Crystal  Space group  System  Method  Remark  Result  measured
Co2Pd2GeSi  P4mm  -  HISS  -  calculated band gap 0.00 eV  -
V2GaC  P63/mmc  -1% biaxial strain in the (0001) plane  r²SCAN  -  volume 11.6 Å³/atom  -
orthorhombic strontium stannate  #62  -  PET-OMat-S+D3(BJ) (machine-learned potential)  -  volume 13.5 Å³/atom  volume = 13.07 Å³/atom (diffraction)
BaSBr  C2/m  -  DFT-LDA  -  formation energy -2.10 eV/atom  -
RbHgCO3F  P-6m2  -  r²SCAN+D3(BJ)  doubtful: it includes the strain energy of another functional's geometry  formation energy -1.60 eV/atom  -
hexagonal palladium monogermanide  #194  -  mBEEF  -  formation energy -0.48 eV/atom  -
rhombohedral Bi1 Ga1 Te2  #166  -  GAM  -  electron effective mass 0.14 m_e  -
orthorhombic Co1 Si3 Zr1  #65  -  HSE  -  density of states within about 0.2 eV of the Fermi level 0.222 states/eV per atom  -
tetragonal Ca4 Cd1 Zn1  #129  -  GGA-PBEsol  -  volume 30.1 Å³/atom  -
orthorhombic Ge3 Hf4 Si1 Ti2  #38  uniaxial [100] strain of -1.2%  GGA-PBEsol  -  calculated band gap 0.00 eV  -
cubic perovskite thallium manganese fluoride  -  uniaxial [001] strain of -1%  AM05  -  magnetic moment 0.00 μB/atom  -
hexagonal MnFeGe  -  uniaxial [1-100] strain of +1%  r²SCAN  -  lattice constant a 4.194 Å; lattice constant c 5.233 Å; density 7.769 g/cm³; mean distance to the nearest neighbour 2.439 Å; longest distance from Mn to its first shell of neighbours 2.905 Å; mean transverse strain -1.523 %  unstrained MnFeGe (NiAs type, P63/mmc): a = 4.1 Å